Cu2NiRh (Pmm2, orthorhombic); DFT-PBEsol; bulk modulus B: 199 GPa
PdF2-type MgF2; PET-OMAD-S (machine-learned potential); bulk modulus B: 105 GPa [experiment: bulk modulus 123 GPa (PdF2 type)]
Mo6N (P-31m); DFT-PBEsol; bulk modulus B: 281 GPa
TiRh2Al3 (P4/mmm); hybrid DFT (HSE06); bulk modulus B: 169 GPa
TiPtHg (P4/nmm); MACE-MPA-0 (machine-learned potential); bulk modulus B: 93 GPa
BeMg3STe3 (R3m, rhombohedral); DFT-PBEsol; bulk modulus B: 46 GPa
CuPd2Sc3 (P4/mmm, tetragonal); hybrid DFT (HSE06); bulk modulus B: 106 GPa
Sn2Ni (Fm-3m, cubic); HISS; bulk modulus B: 101 GPa
WTiP (Pmmn, orthorhombic); DFT-PBEsol; bulk modulus B: 215 GPa
SnInAgTeSe3 (P1, triclinic); DFT-PBEsol; bulk modulus B: 29 GPa
CdK2Br2Cl2 (C2/m, monoclinic); DFT (LDA); bulk modulus B: 22 GPa
La2Sc4InGa5 (I4/mmm); DFT-PBEsol; bulk modulus B: 73 GPa
Ni4PtMn3Fe (Imm2, orthorhombic); DFT-PBEsol (remark: not the ground state); bulk modulus B: 158 GPa
In2PtRhTi2 (P-6m2, hexagonal); DFT-PBEsol; bulk modulus B: 160 GPa
WTiBaO6 (P312, trigonal); DFT-PBEsol; bulk modulus B: 96 GPa
V2HfBaO8 (P-3m1, trigonal); BEEF-vdW; bulk modulus B: 64 GPa
CuZnVO4 (Cmcm); DFT-PBEsol; bulk modulus B: 143 GPa
Ta2ZrNbN4 (Pmm2, orthorhombic); MACE-MPA-0 (machine-learned potential); bulk modulus B: 324 GPa
In6P3SbAs2 (C2/m, monoclinic); DFT-PBEsol; bulk modulus B: 73 GPa
Cu4Zr6TiSc (I4mm, tetragonal); DFT-PBEsol; bulk modulus B: 114 GPa
ordered Cs1.5K0.5LiP (Pm, monoclinic); DFT-PBEsol; bulk modulus B: 16 GPa
ordered Sn0.25Ge0.125Si0.625 (Pmm2, orthorhombic); hybrid DFT (HSE06); bulk modulus B: 77 GPa
Hf4Si2CN (P-3m1, trigonal); PET-MAD-S 1.6 (machine-learned potential); bulk modulus B: 144 GPa
scheelite-type MoBaO4; DFT-PBEsol; bulk modulus B: 64 GPa [experiment: bulk modulus 56 GPa (scheelite, high-pressure synchrotron powder X-ray diffraction)]